First-principles data

[r2SCAN+rVV10] Cs2SbOF5 (Cm): volume = 18.6 Å³/atom
[r2SCAN+rVV10] MnNO2Ta (Cc): volume = 11.4 Å³/atom
[r2SCAN] Al2NiSc (Cmcm): volume = 15.8 Å³/atom
[r2SCAN+rVV10] Na8(O2)(OH)6 (P-1): formation energy = -1.40 eV/atom
[r2SCAN] Ge3KMn5 (P4/mmm): volume = 18.4 Å³/atom
[r2SCAN] K2MgSn(0001) surface (P63/mmc): surface energy = 0.10 J/m2
[r2SCAN] O8VYZr2 (I-4): volume = 11.6 Å³/atom
[r2SCAN] C2SnTa2Zr (P-3m1): bulk modulus = 172 GPa
[r2SCAN] CoNi (R-3m): largest atomic moment = 1.96 μB, magnetisation = 1.41 T, size of the spin polarisation at Fermi level = 77 %, lead of parallel spins over the best other order = 24 meV per magnetic atom [observed: CoNi (alloy, Fm-3m): ordered moment = 1.8 μB (for Co, neutron diffuse scattering); CoNi (Fm-3m): saturation moment per atom = 1.2 μB (extrapolated to 0 K and infinite field, magnetic induction)]
[r2SCAN] Au6MgPd (I4/mmm): volume = 17.0 Å³/atom
[r2SCAN+U] GeMoO4 (P21212): volume = 10.3 Å³/atom
[r2SCAN+rVV10] AgAl5Se6Te2 (P2): formation energy = -0.78 eV/atom